Computed values

r2SCAN run on LaNbO₄ in P2/c, #13 finished: cell volume per atom = 13.8 Å³/atom; vs expt.: LaNbO4 (C2/c): volume 13.85 Å³/atom (diffraction)
PBE run on HfZr₂Se₆ in R3̄, #148, two-dimensional structure, 3 layers finished: ionization potential (IP) = 5.69 eV
PBE run on MgAg in P3m1, neutral Mg vacancy (site 2 of 6), 48-atom cell (remark: doubtful) finished: mean density of states in a window of roughly ±0.4 eV centred on EF = 0.290 states/eV per atom
revPBE run on CoNiSi₄ in R3̄m, #166, (112̄0) facet, 3.8 Å film (remark: doubtful) finished: mean density of states in a window of roughly ±0.2 eV centred on EF = 0.503 states/eV per atom
r2SCAN+D3(BJ) run on WMo₃S₃Se₅ in P3m1, #156, As replacing S (site 3 of 3), 1 in 9 finished: unit-cell edge length a = 3.263 Å, c = 25.30 Å, ⟨dNN⟩ (dopant site, 3-fold coordination) = 2.526 Å, change in average atomic volume = -0.087 %
PBE run on Mg₅S₃Te₂ in I4̄m2, #119 finished: unit-cell edge length a = 4.295 Å, c = 29.36 Å, ρ_calc = 2.900 g/cm³, mean nearest-neighbor separation = 2.580 Å, shortest interatomic distance d_min = 2.493 Å
PBEsol run on HgZn₄S₅ in R3m, #160, (112̄0) facet, 7.7 Å film finished: specific surface energy = 0.40 J/m2
LDA run on Sc₅AlN₆ in P31m, #157 finished: hole effective mass (harmonic mean over directions) = 0.363 m_0
PBE run on Ta₂Nb₁₃C₆N₉ in Cm, #8, close pair finished: mean density of states in a window of roughly ±0.4 eV centred on EF = 0.451 states/eV per atom, defect–defect interaction energy (negative if attractive) = -0.004 eV
PBEsol run on Li₂Pt in P6/mmm, #191 finished: cell volume per atom = 13.1 Å³/atom; vs expt.: volume 13.52 Å³/atom (diffraction)
LAK run on In₂Ga₃AlN₆ in P3m1, #156, neutral antisite Al on the In sublattice (site 1 of 2), 36-atom cell, from the pure elements (remark: doubtful: it includes the strain energy of another functional's geometry) finished: ΔEf = -3.35 eV
HSE06@PBE run on Y₂H₆P₃F₃ in P321, #150, neutral vacancy on the F sublattice, 42-atom cell finished: calculated widest DOS gap near the Fermi level EF = 2.024 eV, calculated energy of the lowest unoccupied state relative to the highest occupied state = 1.312 eV, net spin magnetisation per cell = 1 μ_B, largest on-site spin moment = 0.098 μ_B
PET-OMat-S (machine-learned potential) run on Ca2In2O5 in Ima2, Sn substituting for In (4-fold site), 1 in 8 finished: substitution energy = 0.38 eV
PBE+D3(BJ) run on RbKSn₂O₃ in R3̄m, #166, neutral vacancy on the Rb sublattice, under +1% of biaxial strain in the (0001) plane (on the ordered crystal's own axes), 28-atom cell, from the pure elements finished: ΔEf = 2.90 eV
PBE run on Co₂SbAsS₂ in P2₁, #4, (001) facet, 11.5 Å film finished: CBM depth below vacuum = 4.56 eV
PBE run on CdZnS₂ in P6₃mc, #186, (101̄0) facet, 3.5 Å film finished: mean nearest-neighbor separation = 2.321 Å, film thickness measured between the outermost atomic centers = 2.750 Å, shortest interatomic distance d_min = 2.263 Å
PBEsol run on Pt₂GeSi in Pm, #6, Al replacing Ge (site 4 of 4), 1 in 8 finished: substitution energy = -1.21 eV
HSE06@PBE run on AgInS2 in Pna21, (100) surface, 10.5 Å film finished: calculated band gap = 1.87 eV; vs expt.: bulk AgInS2 (Pna21): band gap 1.94 eV (powder, diffuse reflectance)
PBE run on Mg2Cu3Zn in R-3m, In substituting for Zn, 1 in 4 finished: unit-cell edge length a = 5.090 Å, c = 12.37 Å, ⟨dNN⟩ (dopant site, 6-fold coordination) = 2.613 Å, change in average atomic volume = 2.735 %
r2SCAN run on Al₄P₃Sb in P1, #1, Si replacing P (site 2 of 3), 1 in 12 finished: substitution energy = 2.41 eV
r2SCAN run on LuThAl₆ in P6̄m2, #187, neutral antisite Lu on the Al sublattice (12-fold site), 24-atom cell, from the pure elements finished: ΔEf = 1.12 eV
PBE run on WSeTe in P3̄m1, #164, two-dimensional structure, 1 layer finished: calculated minimum direct band gap = 1.435 eV
optB88-vdW run on BN in Fmm2, #42, two-dimensional structure, 1 layer finished: ionization potential (IP) = 6.08 eV
PBE+D4 run on SrCu₂Ga in R3̄m, #166, (112̄0) facet, 6.3 Å film finished: mean density of states in a window of roughly ±0.2 eV centred on EF = 0.627 states/eV per atom
r2SCAN+D3(BJ) run on α-ZrNI, two-dimensional structure, 2 layers finished: mean nearest-neighbor separation = 2.419 Å, vertical distance between the top and bottom atoms = 15.83 Å, average layer spacing d_avg = 9.508 Å
PBEsol run on WMoGeSi3 in Amm2, (010) surface, 9.1 Å film finished: calculated band gap = 0.00 eV
PBE run on Mg2SSe in R3m, (11-20) surface, 14.2 Å film finished: CBM depth below vacuum = 3.54 eV
PBEsol run on Ag2Mg2CO in R3m, P substituting for C, under -0.8% of biaxial strain in the (0001) plane (on the ordered crystal's own axes), 1 in 4 finished: substitution energy = -2.32 eV
PBEsol run on CdHg2Zn2Te5 in Imm2, (010) surface, 4.5 Å film finished: specific surface energy = 0.20 J/m2
PBE run on CrB-type YGe, (001) facet, 11.9 Å film finished: mean nearest-neighbor separation = 2.800 Å, film thickness measured between the outermost atomic centers = 10.17 Å, shortest interatomic distance d_min = 2.579 Å
PBE run on BaCoMnGe2 in Fdd2, (010) surface, 5.3 Å film finished: magnetization M = 0.80 μB/atom
PBEsol run on B2 CoFe in Pm-3m, B substituting for Co, 1 in 16 finished: unit-cell edge length a = 2.779 Å, ⟨dNN⟩ (dopant site, 8-fold coordination) = 2.284 Å, change in average atomic volume = -2.139 %